Li8HfO6 in R-3, No. 148, +1.2% biaxial strain in the (11-20) plane / DFT-PBEsol / lattice constant c 15.54 Å / density 4.107 g/cm³ / mean distance to the nearest neighbour 1.932 Å / shortest distance from O to its first shell of neighbours 1.869 Å / longest distance from O to its first shell of neighbours 2.436 Å / strain normal to the (11-20) plane -0.761 %
CSi2O6 in C222, No. 21 / RPBE (remark: doubtful) / hole mass (harmonic mean over directions) 2.250 m_e
In4TeSeS2 in Pm / PBE+D3(BJ) / hole mass (harmonic mean over directions) 0.374 m_e
YLuSi2O7 in C2, -0.8% uniaxial strain along [001] / DFT-PBEsol / mean electron effective mass 0.49 m_e
SnSSe, 2D sheet, on the lattice of WSSe / DFT-PBE (remark: doubtful) / work function 5.50 eV
Lu4InNbO10 in Cc, No. 9 / DFT-PBEsol / theoretical band gap 2.97 eV
CdZn5O6 in Cm, -4.5% biaxial strain in the (010) plane / HSE06@PBE / theoretical smallest direct gap 2.071 eV
ordered Hf0.5Zr0.5O2 in P21/m, No. 11 / DFT-PBEsol / volume 20.7 Å³/atom
CuAu-ordered Ga0.5Al0.5As in P-4m2, No. 115 / optB88-vdW / hole mass (harmonic mean over directions) 0.124 m_e / shear modulus (Hill average) 40.38 GPa / Young's modulus (Hill average) 99.95 GPa / Poisson's ratio (Hill average) 0.237 / Vickers hardness (empirical estimate) 6.098 GPa
ordered Ge0.25Si0.75O2 in C2/m, No. 12, +3% biaxial strain in the (100) plane / PBE+D3(BJ) / hole mass (harmonic mean over directions) 1.392 m_e
Li5Ag3CrO6 in P63cm, No. 185 / PBE+U / volume 11.8 Å³/atom
hafnium(IV) oxide (HfO2) in Pbcn, No. 60, at 6 GPa / DFT-r2SCAN / volume 11.8 Å³/atom; vs measured: HfO2 (P21/c) at ambient pressure: volume = 11.53 Å³/atom (diffraction)